{"compound": "Fr₂KHoCl₆", "space_group": "Fm3̄m, no. 225", "method": "r2SCAN+rVV10", "V/N [Å3/atom]": 34.0}
{"compound": "CaAgZnCl₅", "space_group": "C2/c, no. 15", "method": "r2SCAN+rVV10", "V/N [Å3/atom]": 25.7}
{"compound": "Ba8PdPt4", "space_group": "Cm", "method": "r²SCAN", "V/N [Å3/atom]": 38.3}
{"compound": "ScZr₃Co₈", "space_group": "R3m, no. 160", "method": "r²SCAN", "V/N [Å3/atom]": 13.8}
{"compound": "Hf₂Ni₂Zn", "space_group": "P4/mbm, no. 127", "method": "r²SCAN", "V/N [Å3/atom]": 15.6}
{"compound": "YNb₂B₆", "space_group": "P6/mmm, no. 191", "method": "r²SCAN", "V/N [Å3/atom]": 10.0}
{"compound": "C10H9BrN2O3", "space_group": "P-1", "method": "r2SCAN+rVV10", "V/N [Å3/atom]": 10.0}
{"compound": "Rb₃LiV₂Cl₉", "space_group": "C2/m, no. 12", "method": "r2SCAN+U+rVV10", "V/N [Å3/atom]": 24.1}
{"compound": "Pb₂BiAuTe₂S₃", "space_group": "Pmmn, no. 59", "method": "r2SCAN+rVV10", "V/N [Å3/atom]": 26.5, "experiment": "volume = 26.33 Å³/atom (293 K, diffraction)"}
{"compound": "La₆SbAs₅", "space_group": "C2/m, no. 12", "method": "r2SCAN+rVV10", "V/N [Å3/atom]": 30.3}
{"compound": "Ca₂Sn₃Bi₃", "space_group": "P6̄2m, no. 189", "method": "r2SCAN+rVV10", "V/N [Å3/atom]": 29.9}
{"compound": "Sr2ScNpO6", "space_group": "P21/c", "method": "r²SCAN", "V/N [Å3/atom]": 14.2}
{"compound": "Mo₂Mn₃Si", "space_group": "P6₃/mmc, no. 194", "method": "r²SCAN", "V/N [Å3/atom]": 13.0}
{"compound": "MgZn₁₁Al", "space_group": "C2/m, no. 12", "method": "r²SCAN", "V/N [Å3/atom]": 15.2}
{"compound": "Ti₂PdZn₈", "space_group": "C2/m, no. 12", "method": "r²SCAN", "V/N [Å3/atom]": 14.5}
{"compound": "CeTcSi", "space_group": "Pnma, no. 62", "method": "r²SCAN", "V/N [Å3/atom]": 18.3}